r²SCAN run on (101̄1) rhombohedral AgAl₃(BO₃)₄ surface (space group R32, No. 155), top layer O, then O and B finished: vacuum work function = 7.86 eV
HSE06 run on Ba2ZnAs2 (space group Ibam), (010) surface, ending in Ba over As, from the bulk band edges finished: valence band maximum below the vacuum level = 2.92 eV
PBE0 run on ferroelectric orthorhombic hafnium(IV) oxide, Sr substituting for Hf neighboring Si substituting for Hf (remark: the host may rearrange around Si_Hf–Sr_Hf(0)) finished: association energy ((Si_Hf–Sr_Hf)[0] formed from Si_Hf[0] + Sr_Hf[0], isolated defects minus complex) = 1.76 eV
r²SCAN run on (101̄1) hexagonal NbAu₂ surface (space group P6/mmm, No. 191), top layer Au, then Nb finished: change in distance of the outermost Au atoms from the slab midplane on relaxation = -0.01 Å
r2SCAN with HSE06 band edges run on hexagonal LiTaO₂ (space group P6₃/mmc, No. 194), S substituting for O, growth conditions giving the lowest defect formation energy finished: ΔEf(q = 0) with the Fermi energy at the VBM = 1.79 eV, ΔEf(q = -1) with the Fermi energy at the VBM = 4.52 eV, ΔEf(q = -2) with the Fermi energy at the VBM = 7.37 eV
r2SCAN+rVV10 run on ZnSn(As₀.₇₅P₀.₂₅)₂ (space group I4̄2d, No. 122), disordered solid solution finished: E_form = -0.25 eV per atom
r2SCAN+rVV10 run on (0001) rhombohedral calcium subnitride surface (space group R3̄m, No. 166), top layer Ca, then N finished: vacuum work function = 3.60 eV; vs observed: Ca2N (R-3m): work function 3.5 eV (photoemission)
r2SCAN with HSE06 band edges run on tetragonal ordered AgGa₀.₅Al₀.₅S₂ (space group I4̄, No. 82), N substituting for S finished: trap level Et − Ev (-/0) = 0.85 eV, trap depth Ec − Et (-/0) = 1.86 eV
HSE06 run on (001) tetragonal Hf₂NiRuSb₂ surface (space group I4̄2d, No. 122), top layer NiRu, then Hf₂Sb₂, from the bulk band edges finished: electron affinity (EA) = 3.41 eV
r²SCAN run on cubic boron monoarsenide (space group F4̄3m, No. 216), As vacancy neighboring Si substituting for As (remark: Si_As–v_As(0) can rearrange into a lower defect; Si_As–v_As(-1) can rearrange into a lower defect) finished: trap level Et − Ev (-/0) = 0.80 eV
r2SCAN with HSE06 band edges run on Ba6SnNb4O18 (space group R-3m), interstitial H finished: ZPL position for hole capture by a center of charge 0 = 3.98 eV, lattice reorganization energy λ (h⁺ capture, initial q = 0) = 0.56 eV, mean phonon energy Eph for capture of a hole by the 0 charge state = 86 meV, lower bound on the Huang–Rhys factor S for hole capture in charge state 0 = 6.5, ΔEb (classical, nonradiative hole capture, q = 0) = 5.26 eV, luminescence peak if a centre of charge 0 captures a hole radiatively = 3.43 eV
r²SCAN run on monoclinic Bi₅Ru₂O₁₂ (space group C2/m, No. 12) finished: E_form = -1.23 eV per atom
r2SCAN with HSE06 band edges run on rhombohedral Ba₂LaSbO₆ (space group R3̄, No. 148), O vacancy (remark: further charges may be stable) finished: trap level Et − Ev (0/2+) = 2.93 eV, trap depth Ec − Et (0/2+) = 2.93 eV
r²SCAN run on (112) tetragonal La₂Ag₃InGa₄ surface (space group P4̄m2, No. 115), top layer Ag, then Ga finished: mean of the two principal surface stresses (tension positive) = 1.0 N/m
r²SCAN run on fischesserite (Ag₃AuSe₂), self-localized electron (remark: no self-trapped carrier was found) finished: polaron stabilization energy = 0.00 eV
HSE06 run on monoclinic Cu₂CdGeTe₂S₂ (space group C2, No. 5), Sb substituting for Ge finished: trap level Et − Ev (0/+) = 0.61 eV, trap depth Ec − Et (0/+) = 0.43 eV, trap level Et − Ev (-/0) = 0.85 eV, trap depth Ec − Et (-/0) = 0.19 eV